Li2PdNbO2 [P-6m2]
functional: DFT-r2SCAN
atomic volume: 11.7 A^3/atom

LaTiSn<sub>3</sub> [P6<sub>3</sub>/mmc]
functional: DFT-r2SCAN
atomic volume: 25.6 A^3/atom

CuHgSBr [Pmc2<sub>1</sub>]
functional: r2SCAN+D4
atomic volume: 23.6 A^3/atom
experiment: CuHgSBr (Pbam): volume 23.72 Å³/atom (diffraction)

In<sub>3</sub>GaN<sub>4</sub> [I-42m]
functional: DFT-r2SCAN
atomic volume: 14.4 A^3/atom

BaAl<sub>2</sub>SeI<sub>6</sub> [P1]
functional: r2SCAN+rVV10
atomic volume: 41.5 A^3/atom

RbNaPb2O3 [R32]
functional: DFT-HSE06
atomic volume: 22.1 A^3/atom

YBiTe<sub>2</sub> [Cmcm]
functional: vdW-DF-cx
atomic volume: 29.7 A^3/atom

Li2SrSb2 [I4/mmm]
functional: DFT-r2SCAN
atomic volume: 25.6 A^3/atom

LiIrPtAl [R3m]
functional: DFT-r2SCAN
atomic volume: 12.9 A^3/atom

MgGa2Bi2Se [P63/mmc]
functional: rev-vdW-DF2
atomic volume: 30.2 A^3/atom

ScAl<sub>7</sub> [Fm-3m]
functional: DFT-PBEsol
atomic volume: 16.7 A^3/atom

KNbO2 [P63/mmc]
functional: DFT-r2SCAN
atomic volume: 12.6 A^3/atom

potassium calcium iodide [R3c]
functional: r2SCAN+rVV10
atomic volume: 42.8 A^3/atom

BaHfS3 [Pnma]
functional: DFT-r2SCAN
atomic volume: 24.5 A^3/atom

thorium dicarbide [I4/mmm]
functional: DFT-PBEsol
atomic volume: 14.9 A^3/atom
experiment: ThC2 (C2/c): volume 14.69 Å³/atom (diffraction)

phenakite-type lithium selenate
functional: DFT-r2SCAN
atomic volume: 12.5 A^3/atom
experiment: volume 12.41 Å³/atom (diffraction)